DFT results

BaCdPF (P4/nmm, No. 129) by DFT (r2SCAN) → atomic volume 22.5 Å³/atom
NaBi₂Sb₃O₁₁ (Pn3̄, No. 201) by DFT (r2SCAN) → atomic volume 12.7 Å³/atom [expt.: volume = 12.58 Å³/atom (293 K, diffraction)]
BeSi₂O₅ (Ccc2, No. 37) by DFT (r2SCAN) → atomic volume 11.6 Å³/atom
TaSi₂ (tantalum disilicide) (I4/mmm, No. 139) by DFT (PBEsol) → atomic volume 14.4 Å³/atom [expt.: TaSi2 (P6422): volume = 14.47 Å³/atom (diffraction)]
LaSm2Th4N7 (R-3m) by DFT (r2SCAN) → atomic volume 17.2 Å³/atom
Hf₂TiNbN₄ (P4/mmm, No. 123) by DFT (r2SCAN) → atomic volume 10.9 Å³/atom
Li₂InGa₂Si₂As (P3m1, No. 156) by r²SCAN+rVV10 → atomic volume 19.4 Å³/atom
CuPtO2 (I-4m2) by r²SCAN+U → atomic volume 11.9 Å³/atom